CdZn3Se4 (R3m), +2.4% biaxial strain in the (11-20) plane
functional: HSE06
remark: without LO-TO splitting
highest zone-center phonon: 225 cm⁻¹

Nb6NiGa (Pm-3)
functional: HSE06
calculated band gap: 0.00 eV

Pb6SiO8 (F-43m)
functional: PBEsol
formation energy: -1.47 eV per atom

NaLaIn2Cl6 (R3)
functional: HSE06
calculated smallest direct gap: 4.666 eV

BaScSiF (P4/nmm), +1.5% biaxial strain in the (100) plane
functional: r2SCAN
volume: 25.7 Å³ per atom

Hf3IrAl3Si2 (P-62m)
functional: optB88-vdW
volume: 16.7 Å³ per atom

MgTi2Zn (P4mm), on the lattice of MgSc2Zn
functional: HSEsol+SOC
density of states within about 0.2 eV of the Fermi level: 0.563 states/eV per atom
mean Fermi velocity: 3.931 10⁵ m/s

BiGaO3 (Cm)
functional: HSE06+BSE
refractive index at 589 nm with excitons: 2.393

Al2PAs (P3m1)
functional: GFN1-xTB (tight binding)
remark: without LO-TO splitting
highest zone-center phonon: 388 cm⁻¹

ScI3 (R-3), +1.5% biaxial strain in the (0001) plane
functional: PET-OMat-S+D3(BJ) (machine-learned potential)
volume: 38.0 Å³ per atom

Zr2TiNbGe2 (P-4m2)
functional: PBEsol
phonon-limited resistivity at 300 K: 30.7 μΩ cm

Ca2Al2S2Se3 (P-3m1)
functional: HSE06+D3
lowest optical phonon at the zone centre (negative if imaginary): 37.26 cm⁻¹

Hf2TiRu3Fe3Ge3 (Imm2)
functional: B1WC
calculated band gap: 1.12 eV

MgIr2ZnGa2 (P-3m1)
functional: PBEsol
density of states within about 0.2 eV of the Fermi level: 0.363 states/eV per atom
Drude plasma energy (mean over directions): 5.741 eV
Drude plasma energy (in the basal plane): 6.311 eV
Drude plasma energy (along c): 4.384 eV
resistivity times mean free path, ρλ (mean over directions): 11.04 10⁻¹⁶ Ω m²
resistivity times mean free path, ρλ (in the basal plane): 9.346 10⁻¹⁶ Ω m²

MgZnTe2 (I-42d)
functional: HSEsol+SOC
calculated band gap: 2.43 eV

K2Ca2PAs (P4mm)
functional: HSE06
lattice constant a: 5.069 Å
lattice constant c: 7.600 Å
density: 2.247 g/cm³
mean distance to the nearest neighbour: 3.029 Å

AlB2N3 (Cmc2_1), +3% biaxial strain in the (001) plane
functional: r2SCAN
energy relative to the unstrained cell: 27.49 meV/atom
mean in-plane stress, positive in tension: 19.73 GPa

ZrTi2Pt3Si3 (P3m1)
functional: r2SCAN
static dielectric constant: 20.8

Ba2LaNbO6 (C2/m), -1% uniaxial strain along [010]
functional: PET-MAD-S 1.6+D3(BJ) (machine-learned potential)
volume: 15.9 Å³ per atom
experiment: unstrained Ba2LaNbO6 (C2/m): volume 16.10 Å³/atom (diffraction)

Cd3In2GaSb3S3 (Cm)
functional: r2SCAN
highest zone-centre vibration of the computed cell: 294.6 cm⁻¹
energy of mixing from CdGaSbS and CdInSbS in the R3m structure: -0.596 meV/atom

Ga4P3As (P3m1)
functional: HSE06
calculated band gap: 1.82 eV
experiment: GaP0.75As0.25 (alloy, F-43m): band gap 2.12 eV (300 K, indirect, single-crystal epitaxial film, optical measurement)

Ga4N3As (P3m1)
functional: LDA
density of states within about 0.2 eV of the Fermi level: 0.155 states/eV per atom

Mg3ScGaO6 (R3m)
functional: r2SCAN
volume: 11.5 Å³ per atom

BaSeO4 (I4_1/amd)
functional: r2SCAN+rVV10
formation energy: -1.86 eV per atom
experiment: BaSeO4 (Pnma): formation enthalpy -280 kcal/mol (298 K)

HgZn7S6Te2 (P3m1)
functional: r2SCAN+SOC
remark: doubtful: it includes the strain energy of another functional's geometry
formation energy: -0.73 eV per atom

Ni3Sn-type Ti3In
functional: HSE12s
remark: without LO-TO splitting
highest zone-center phonon: 286 cm⁻¹

Ba2BiInS5 (Cmc2_1)
functional: r2SCAN+D4+SOC
calculated band gap: 1.72 eV
experiment: band gap 1.55 eV (UV-vis-NIR optical absorption)

VRh (P4/mmm)
functional: r2SCAN
density of states within about 0.2 eV of the Fermi level: 1.029 states/eV per atom
mean Fermi velocity: 4.574 10⁵ m/s

TaRh (Pmma), on the lattice of MoRh
functional: HSE06
calculated band gap: 0.00 eV
experiment: unstrained TaRh (phase not stated): band gap 0 eV (a metal, no gap)

La2FeNiO6 (R-3)
functional: mBEEF
volume: 11.5 Å³ per atom

Mo3WO12 (Cm), -1.2% biaxial strain in the (001) plane
functional: r2SCAN+SOC
volume: 14.0 Å³ per atom

Pd3Se2 (R32), at 10 GPa
functional: r2SCAN
calculated band gap: 0.00 eV